DFT results

## GeCu2O4 (Fddd), biaxially strained by +2% in the (110) plane
PBEsol results
remark: doubtful: it relaxed to a cell whose proportions differ from the given one's by over 8%
lowest zone-center optical phonon frequency (negative if imaginary): 95.17 cm-1

## Nb2Si (P-62m)
LDA results
density of states within about 0.2 eV of the Fermi energy: 0.939 states/eV per atom

## InVZrC (P-3m1)
r2SCAN+D3(BJ) results
density of states within about 0.2 eV of the Fermi energy: 0.547 states/eV per atom

## In2NiCu (P4/mmm), on the lattice of Mg2NiCu
r²SCAN results
density of states within about 0.2 eV of the Fermi energy: 0.222 states/eV per atom
avg. Fermi velocity vF: 10.83 10⁵ m/s
direction-averaged Drude plasma frequency: 7.044 eV
free-carrier plasma energy in the ab plane: 7.194 eV
c-axis Drude plasma frequency: 6.733 eV
ρ × λ (directional average): 11.17 10⁻¹⁶ Ω m²

## GeSiCSn (P3m1)
MACE-MPA-0 (machine-learned potential) results
volume: 18.7 Å3/atom

## Sn2AgYS4 (P2/m), -2% axial strain in the [001] direction
LAK results
calculated band gap Eg: 0.83 eV

## ZrHgCu2Se2Te2 (Fmm2)
r²SCAN results
remark: without LO-TO splitting
highest-frequency Γ mode without LO–TO splitting: 256 cm-1

## ferroelectric NbLiO3, -1.2% axial strain in the [0001] direction
GW (G0W0@HSE06) results
calculated lowest direct band-gap energy E_dir: 5.651 eV
observed: unstrained NbLiO3 (R3c): smallest direct gap 3.9 eV (single crystal, 298 K, direct transition)

## spinel ZnGa2O4 (Fd-3m)
PBEsol results
remark: without LO-TO splitting
highest-frequency Γ mode without LO–TO splitting: 682 cm-1
observed: highest zone-centre phonon 706 cm⁻¹ (powder, Raman)

## NbTl2CsTe4 (I-42m)
PET-OMat-S+D3(BJ) (machine-learned potential) results
VRH shear modulus G: 6.12 GPa
Young's modulus E in the Hill approximation: 16.29 GPa
elastic stiffness constant C11: 38.99 GPa
elastic stiffness constant C12: 8.50 GPa
elastic stiffness constant C13: 5.48 GPa
elastic stiffness constant C33: 29.33 GPa

## GaCaSrSbO6 (I-4)
r²SCAN results
average electron effective mass: 0.33 m₀

## CaCuSiGe2 (I4mm)
AM05 results
density of states within about 0.2 eV of the Fermi energy: 0.225 states/eV per atom

## Zn5TeSe4 (Immm)
r²SCAN results
volume: 19.8 Å3/atom

## V2HfSiC4 (P3m1)
r²SCAN results
E_f: -0.09 eV/atom

## CaK2H3F (Immm), biaxially strained by +0.5% in the (001) plane
PBEsol+D4 results
calculated band gap Eg: 3.11 eV

## NaS (P-1)
PBEsol results
calculated band gap Eg: 1.63 eV

## AlNiY (P-62m)
LAK results
E_f: -0.54 eV/atom

## ordered Rb0.5Li0.5GaS2 (I-4)
PBEsol results
remark: doubtful
hole conductivity effective mass (directional harmonic mean): 1.177 m₀

## HfTiSSe3 (P3m1), at 1.5 GPa
rVV10 results
remark: without LO-TO splitting
highest-frequency Γ mode without LO–TO splitting: 311 cm-1

## SrBa5S2Se4 (C2/m)
HSE06 results
volume: 34.3 Å3/atom

## K2Te (P4/nmm)
HSE06 results
calculated band gap Eg: 2.57 eV

## Ga2Se2Te (Immm)
vdW-DF3-opt2 results
E_f: -0.25 eV/atom

## SnNa2TeO6 (R-3)
HSE06 results
calculated band gap Eg: 2.85 eV

## In3B4P6As (R3m)
PET-OMat-S (machine-learned potential) results
elastic stiffness constant C44: 42.50 GPa
VRH Poisson's ratio: 0.284
empirically estimated Vickers hardness: 6.547 GPa
longitudinal sound velocity vl (polycrystalline): 5.715 km s⁻¹
speed of sound (shear waves, polycrystal): 3.139 km s⁻¹
Debye temperature (elastic): 401.4 K